With r²SCAN, we obtain for MgTa2Mn in I4/mmm a largest atomic moment of 3.66 μB, a magnetisation of 0.00 T and a size of the spin polarisation at Fermi level of 0.00 %. Calculations on Ba2GaO3 in Cmc21 with r²SCAN (remark: the magnetic order is undecided) yield a largest atomic moment of 0.10 μB and a magnetisation of 0.05 T. Calculations on MgIrO3 in R-3 with r²SCAN (remark: the magnetic order is undecided) yield a largest atomic moment of 0.52 μB, a magnetisation of 0.22 T, a size of the spin polarisation at Fermi level of 100 % and a lead of parallel spins over the best other order of 1 meV per magnetic atom. With GGA-PBEsol, we obtain for La4CoFeTi2Ge2N6 in P-4m2 a largest atomic moment of 0.95 μB, a magnetisation of 0.00 T, a size of the spin polarisation at Fermi level of 0.00 % and a lead of parallel spins over the best other order of -6 meV per magnetic atom. Calculations on Nb8Fe15Ru in R-3m with r²SCAN yield a largest atomic moment of 2.59 μB, a magnetisation of 1.22 T, a size of the spin polarisation at Fermi level of 41 % and a lead of parallel spins over the best other order of 5 meV per magnetic atom. With r²SCAN, we obtain for CeAgSe2 in I41md a largest atomic moment of 1.02 μB, a magnetisation of 0.00 T and a lead of parallel spins over the best other order of -2 meV per magnetic atom. Calculations on Fe2Ni2Ir in Pmma with r²SCAN yield a largest atomic moment of 3.25 μB, a magnetisation of 1.67 T, a size of the spin polarisation at Fermi level of 69 % and a lead of parallel spins over the best other order of 13 meV per magnetic atom. Calculations on FeIn2Se4 in I-4 with r2SCAN+rVV10 yield a largest atomic moment of 3.33 μB, a magnetisation of 0.00 T and a lead of parallel spins over the best other order of -14.6 meV per magnetic atom. With r²SCAN, we obtain for TiMo3Sn2 in P3m1 (remark: the magnetic order is undecided) a largest atomic moment of 0.71 μB, a magnetisation of 0.02 T, a size of the spin polarisation at Fermi level of 11 % and a lead of parallel spins over the best other order of 0.0 meV per magnetic atom. Calculations on Co2Be in I4/mcm with r²SCAN yield a largest atomic moment of 1.75 μB, a magnetisation of 1.31 T, a size of the spin polarisation at Fermi level of 56 % and a lead of parallel spins over the best other order of 75 meV per magnetic atom. Calculations on V2Mn2C in P4/nmm with r²SCAN yield a largest atomic moment of 3.19 μB, a magnetisation of 0.00 T and a size of the spin polarisation at Fermi level of 0.00 %. With GGA-PBEsol, we obtain for ZrTa3Fe7Co in P3m1 a largest atomic moment of 1.27 μB, a magnetisation of 0.10 T, a size of the spin polarisation at Fermi level of 2 % and a lead of parallel spins over the best other order of -18 meV per magnetic atom. With r2SCAN+U, we obtain for PdVF5 in P42/mnm a largest atomic moment of 1.45 μB, a magnetisation of 0.00 T and a lead of parallel spins over the best other order of -65 meV per magnetic atom. With r²SCAN, we obtain for CsCuFe2Se4 in Pma2 a largest atomic moment of 3.33 μB, a magnetisation of 0.00 T and a lead of parallel spins over the best other order of -397.2 meV per magnetic atom. With r²SCAN, we obtain for CaIrO3F in Pc a largest atomic moment of 0.61 μB, a magnetisation of 0.00 T and a lead of parallel spins over the best other order of -51 meV per magnetic atom. Calculations on ScMgMn2Ge2 in P4mm with r²SCAN yield a largest atomic moment of 3.47 μB, a magnetisation of 0.00 T, a size of the spin polarisation at Fermi level of 0.00 % and a lead of parallel spins over the best other order of -78.8 meV per magnetic atom. With r2SCAN+U, we obtain for MnTcO3 in R-3 a largest atomic moment of 4.06 μB, a magnetisation of 0.41 T and a lead of parallel spins over the best other order of -174 meV per magnetic atom. With GGA-PBEsol, we obtain for FePd2 in Pnma a largest atomic moment of 3.14 μB, a magnetisation of 1.07 T, a size of the spin polarisation at Fermi level of 71 % and a lead of parallel spins over the best other order of 50 meV per magnetic atom. Calculations on Co6O7 in C2/m with r2SCAN+U+rVV10 yield a largest atomic moment of 2.65 μB, a magnetisation of 0.00 T and a lead of parallel spins over the best other order of -132 meV per magnetic atom. Calculations on Pt2IrO6 in Pnnm with r²SCAN (remark: the magnetic order is undecided) yield a largest atomic moment of 0.36 μB and a lead of parallel spins over the best other order of -2 meV per magnetic atom. With r2SCAN+rVV10, we obtain for FeSnAs in Pmmn a largest atomic moment of 2.59 μB, a magnetisation of 0.48 T and a size of the spin polarisation at Fermi level of 9 %. With r2SCAN+rVV10, we obtain for CoF2 in Pbcn a largest atomic moment of 2.60 μB, a magnetisation of 0.00 T and a lead of parallel spins over the best other order of -21 meV per magnetic atom. Experimentally, CoF2 (P42/mnm) has an ordered moment of 2.57 μB (for Co, at a low temperature). With r2SCAN+U, we obtain for Sc2Ti3IrO12 in P2/c a largest atomic moment of 1.02 μB, a magnetisation of 0.00 T and a lead of parallel spins over the best other order of -110 meV per magnetic atom. With r2SCAN+rVV10, we obtain for TaFe2As3 in P-6m2 a largest atomic moment of 2.42 μB, a magnetisation of 0.00 T, a size of the spin polarisation at Fermi level of 0.00 % and a lead of parallel spins over the best other order of -72 meV per magnetic atom. With r²SCAN, we obtain for Y9C in P63/mcm a largest atomic moment of 0.49 μB, a magnetisation of 0.00 T, a size of the spin polarisation at Fermi level of 0.00 % and a lead of parallel spins over the best other order of -50 meV per magnetic atom. With r²SCAN, we obtain for YFeIr in Cmcm a largest atomic moment of 2.83 μB, a magnetisation of 0.00 T, a size of the spin polarisation at Fermi level of 0.00 % and a lead of parallel spins over the best other order of -14 meV per magnetic atom. With r²SCAN, we obtain for Sr2MnOS3 in P1 a largest atomic moment of 4.23 μB, a magnetisation of 0.00 T and a lead of parallel spins over the best other order of -134 meV per magnetic atom. With r2SCAN+U, we obtain for AlCr7O12 in P3 a largest atomic moment of 2.44 μB, a magnetisation of 0.00 T and a lead of parallel spins over the best other order of -96 meV per magnetic atom. Calculations on Ni9Sn in P4/mmm with GGA-PBEsol (remark: the magnetic order is undecided) yield a largest atomic moment of 0.72 μB, a magnetisation of 0.39 T, a size of the spin polarisation at Fermi level of 77 % and a lead of parallel spins over the best other order of 0.0 meV per magnetic atom. Calculations on Pb2ReTcO6 in Imma with r²SCAN (remark: the magnetic order is undecided) yield a largest atomic moment of 1.53 μB, a magnetisation of 0.00 T, a size of the spin polarisation at Fermi level of 0.00 % and a lead of parallel spins over the best other order of -46 meV per magnetic atom. With r²SCAN, we obtain for Sc4MgFe2Ni in I4/mmm a largest atomic moment of 2.58 μB, a magnetisation of 0.20 T, a size of the spin polarisation at Fermi level of 12 % and a lead of parallel spins over the best other order of 25 meV per magnetic atom. Calculations on YMo5 in Cmcm with r²SCAN yield a largest atomic moment of 0.15 μB, a magnetisation of 0.00 T, a size of the spin polarisation at Fermi level of 2 % and a lead of parallel spins over the best other order of 4 meV per magnetic atom.